Calculations on MgHg2Zn2Se5 (space group Imm2) with DD-RSH-CAM yield a calculated smallest valence-to-conduction band gap at the same k-point of 1.434 eV.
With GW (G0W0 from HSE06), we obtain for AgCu2PS4 (space group Pmn21) a calculated smallest valence-to-conduction band gap at the same k-point of 2.554 eV.
Calculations on Cu2CdSiSeTe3 (space group Cm) (-2% uniaxial strain along [100]) with r2SCAN meta-GGA yield a calculated smallest valence-to-conduction band gap at the same k-point of 0.696 eV.
With DFT-LDA, we obtain for GeSi2 (space group I-4m2) (+1.2% uniaxial strain along [001]) a calculated smallest valence-to-conduction band gap at the same k-point of 0.538 eV.
Calculations on MgCdZn2Te4 (space group P-42m) with HSE06 hybrid DFT yield a calculated smallest valence-to-conduction band gap at the same k-point of 2.159 eV.
Calculations on AsSAt (space group P21/m) with HSE06 hybrid DFT yield a calculated smallest valence-to-conduction band gap at the same k-point of 1.819 eV and a directionally averaged hole effective mass (harmonic mean) of 0.532 mₑ.
With mBJ, we obtain for c-boron nitride (+1.5% shear strain between [110] and [001]) a calculated smallest valence-to-conduction band gap at the same k-point of 10.04 eV. Experimentally, BN (hexagonal (layered), P63/mmc) has a smallest direct gap of 6.42 eV (film, 300 K, photocurrent excitation spectroscopy).
With r2SCAN meta-GGA, we obtain for CAS2 (space group P-3) a calculated smallest valence-to-conduction band gap at the same k-point of 5.719 eV.
With DD-PBE0, we obtain for post-perovskite calcium stannate a calculated smallest valence-to-conduction band gap at the same k-point of 4.824 eV.
With r2SCAN meta-GGA, we obtain for Na2CdGeS4 (space group I-4) a calculated smallest valence-to-conduction band gap at the same k-point of 2.871 eV.
With RS-DDH, we obtain for HgPtCl6 (space group C2/m) a calculated smallest valence-to-conduction band gap at the same k-point of 3.156 eV.
Calculations on Cu2HgSnSe3Te (space group Cm) (-0.5% biaxial strain in the (010) plane) with HSE06 hybrid DFT (remark: doubtful) yield a calculated smallest valence-to-conduction band gap at the same k-point of 0.341 eV.